Computed values

[r2SCAN+SOC] Zr3Mg (Pmm2, no. 25): computed Eg = 0.0 eV
[PBE0] TeO2 (Fdd2), +3% biaxial strain in the (001) plane, other dimensions held: computed Eg = 4.9 eV [expt.: unstrained TeO2 (amorphous): optical gap = 3.79 eV (bulk glass)]
[r2SCAN] Cu2Pd3Ge (Cmmm, no. 65), -1% [010] uniaxial strain: computed Eg = 0.0 eV
[vdW-DF3-opt2] Ga2Ir2La (I4/mmm, no. 139): computed Eg = 0.0 eV
[HSE06] Lu6In2O (Fm-3m), on the lattice of Y6In2O: computed Eg = 0.0 eV
[LDA] ordered MgTe0.25Se0.75 (Pm-3m, no. 221), (111) in-plane biaxial strain of -1%: computed Eg = 1.1 eV
[r2SCAN] MgPbHgSnTe4 (P2/m): computed Eg = 0.0 eV
[HSE06] Y3AsTe2 (P-3m1, no. 164), (0001) in-plane biaxial strain of +0.75%: computed Eg = 0.0 eV
[r2SCAN] SnTiBa2O6 (Fm-3m, no. 225), under an applied pressure of 3 GPa: computed Eg = 3.5 eV
[LDA (VWN)] 1T-VSe2, +2% [0001] uniaxial strain: computed Eg = 0.0 eV
[r2SCAN] Ta2WNbSi4 (Pmm2, no. 25): computed Eg = 0.0 eV
[HSE06] anti-Ruddlesden–Popper Ca4As2O (I4/mmm, no. 139): computed Eg = 2.0 eV
[PBEsol+DMFT] CoAlB (P4/nmm, no. 129): computed Eg = 0.0 eV
[r2SCAN0] ordered Mg0.5Zn0.5O (Cmmm, no. 65), (001) in-plane biaxial strain of -0.75%: computed Eg = 4.8 eV [expt.: Mg0.5Zn0.5O (alloy, P63mc): band gap = 4.5 eV (film)]
[HSE06] B7P2As3Sb2 (R3m, no. 160), (11-20) in-plane biaxial strain of +2.4%: computed Eg = 0.8 eV
[RS-DDH+SOC] InGaI6 (C2): computed Eg = 2.2 eV
[RS-DDH+SOC] HfCaGeO5 (C2/c, no. 15): computed Eg = 6.6 eV
[HSE06] KYSe2 (P-3m1, no. 164): computed Eg = 2.9 eV
[HISS] SnGeSe4 (P-42c): computed Eg = 1.9 eV
[HSE06+D3] 1T-PtS2, (10-10) in-plane biaxial strain of -3%: computed Eg = 1.1 eV [expt.: unstrained PtS2 (P-3m1): band gap = 0.95 eV]
[HSE06] AlAgSe2 (R-3m, no. 166): computed Eg = 1.8 eV [expt.: AlAgSe2 (I-42d): band gap = 2.55 eV]
[r2SCAN] BaLa2SnO6 (R3), -1.5% uniaxial strain along [0001]: computed Eg = 3.8 eV
[SCAN+rVV10] Zn2Cd2BeSe5 (Imm2, no. 44): computed Eg = 1.5 eV
[r2SCAN] NiRbCsO2 (Cmcm, no. 63): computed Eg = 1.9 eV